Computed values

r2SCAN meta-GGA predicts that PbZr3O4F6 in Fm-3m, #225 (under 12 GPa) (remark: without LO-TO splitting) has a highest zone-center phonon frequency of 703 cm-1.

GGA-PBEsol gives K4HF3 in P4/mmm, #123 (remark: without LO-TO splitting) a highest zone-center phonon frequency of 716 cm-1.

GGA-PBE gives YAlN2 in P4/mmm (on the lattice of YScN2) (remark: without LO-TO splitting) a highest zone-center phonon frequency of 520 cm-1.

GGA-PBE predicts that ordered Sc0.25In0.25Ga0.5N in Pm, #6 (+3% [100] uniaxial strain) (remark: without LO-TO splitting) has a highest zone-center phonon frequency of 624 cm-1.

vdW-DF-cx predicts that LaYO3 in P3m1 (remark: without LO-TO splitting) has a highest zone-center phonon frequency of 496 cm-1.

rev-vdW-DF2 gives GaSBr in Pmmn, #59 (remark: without LO-TO splitting) a highest zone-center phonon frequency of 324 cm-1.

SevenNet-0 (machine-learned potential) gives RbKAl2H8 in Cmmm (remark: doubtful; without LO-TO splitting) a highest zone-center phonon frequency of 1687 cm-1.

PBE+D3(BJ) predicts that 1T-HfSe2 in P-3m1 (-2% biaxial strain in the (0001) plane) (remark: without LO-TO splitting) has a highest zone-center phonon frequency of 229 cm-1.

PET-OMat-S (machine-learned potential) gives Fe2Pt3Ni3 in Pmmm (remark: without LO-TO splitting) a highest zone-center phonon frequency of 264 cm-1.

Stillinger-Weber (force field) gives wurtzite HgTe (ε_biax = +0.75% in the (11-20) plane) (remark: without LO-TO splitting) a highest zone-center phonon frequency of 170 cm-1. In the lab, HgTe (zinc blende, F-43m) shows a highest zone-centre phonon of 116 cm⁻¹ (film, 1.5 K, resonant Raman scattering).

MACE-MPA-0 (machine-learned potential) gives InGaAlP3 in Imm2, #44 (remark: without LO-TO splitting) a highest zone-center phonon frequency of 411 cm-1.

MACE-MPA-0 (machine-learned potential) predicts that NbP in I4_1md, #109 (ε_biax = -2% in the (001) plane) (remark: without LO-TO splitting) has a highest zone-center phonon frequency of 299 cm-1. In the lab, unstrained NbP (I41md) shows a highest zone-centre phonon of 391 cm⁻¹ (single crystal, Raman at room temperature).

PET-OMat-S (machine-learned potential) predicts that LaBiFe2O6 in R3, #146 (remark: without LO-TO splitting) has a highest zone-center phonon frequency of 644 cm-1.

PET-MAD-S 1.6 (machine-learned potential) predicts that TaSiC2 in P3m1, #156 (remark: without LO-TO splitting) has a highest zone-center phonon frequency of 836 cm-1.

GGA-PBE predicts that HgSnCO in R3m, #160 (remark: without LO-TO splitting) has a highest zone-center phonon frequency of 566 cm-1.

r2SCAN meta-GGA gives TaHg3 in Pm-3m, #221 (remark: without LO-TO splitting) a highest zone-center phonon frequency of 130 cm-1.